First-principles data

MnNaGe (space group P4/nmm, No. 129), double counting: fixed, kelvin: 600 by r2SCAN+DMFT at 600 K with a fixed double counting => share of the density of states projected onto magnetic ions at the poorer gap edge in dynamical mean-field theory (0 if there is no gap or a wide band sets it) 0.00 %
La5GeSe4 (space group I4/m, No. 87) by r2SCAN => elastic shear modulus 38 GPa, elastic modulus 96 GPa
PbRh2Ba2 (001) (space group Immm, No. 71) by r2SCAN => work function 1.60 eV
Hg3Se2S (space group Imm2) by r2SCAN+rVV10 => incompressibility 56 GPa
Fe4GeAs3 (space group Pm, No. 6) by r2SCAN => volume 14.0 Å^3/atom
SnGa8Cd7P8S8 (space group P1, No. 1) by r2SCANh => net spin moment 0.00 Bohr magnetons per atom
Ag2GeS3 (space group Cmc21, No. 36) by HSE06 => theoretical E_g^dir 1.80 eV, theoretical E_gap with SO coupling 1.62 eV [lab value: smallest direct gap = 2.13 eV (powder, UV-vis diffuse reflectance), optical gap = 2.04 eV (extrapolated as for an indirect gap, at an unstated temperature, by diffuse reflectance, on a polycrystalline sample)]
Pt4Ta (121) (space group I4/m, No. 87) by r2SCAN => work function 5.19 eV
Na2Ga2GeS6 (space group Fdd2) by DD-r2SCANH with spin-orbit coupling => theoretical band gap 4.75 eV [lab value: band gap = 3.29 eV (orthorhombic)]
SrMg(CO3)2 (space group R-3) by r2SCAN => elongation of the crystal's equilibrium form 1, equilibrium crystal shape (ECS) flatness 1.356, surface area fraction of the dominant form on the equilibrium crystal shape 85 %, average surface energy of the equilibrium crystal shape 0.53 J m⁻², nanoparticle formation energy (size 5 nm) -2.274 eV per atom, Wadell sphericity of the Wulff polyhedron 0.85
Co3Mo3N (space group Fd-3m, No. 227) by PBEsol => density ρ 9.92 g/cm3, ΔE vs. competing phases 15 meV/atom, N(E_F) 1.30 per eV per atom
Cu3Pd4 (101) (space group C2/m, No. 12) by r2SCAN => surface energy γ 1.64 J m⁻²